compound, space group, case, functional, atomic volume [A^3/atom], experimental value
ordered Si₀.₅Ge₀.₂₅Sn₀.₂₅, "Cm, #8", +1% uniaxial strain along [100], MACE-MPA-0 (machine-learned potential), 24.3, -
B₅P₃Sb₂, "R3m, #160", -, r²SCAN, 14.2, -
WSSe, R3m, -, PBE+D3(BJ), 18.5, -
L12 NbRh₃, -, -, GGA-PBEsol, 14.2, volume 14.34 Å³/atom (diffraction)
TiWCP, "P-6m2, #187", +0.5% uniaxial strain along [0001], PET-MAD-S 1.6 (machine-learned potential), 12.4, -
LuYIn4Ga2, Pmm2, +2% biaxial strain in the (001) plane, vdW-DF-C09, 22.6, -
SrRuO3, C2/m, -2% biaxial strain in the (100) plane, GGA-PBE, 13.0, unstrained SrRuO3 (Pnma): volume 12.08 Å³/atom (diffraction)
SrNbO3, Pm-3m, -, r²SCAN, 13.2, SrNbO3 (Pnma): volume 13.07 Å³/atom (diffraction)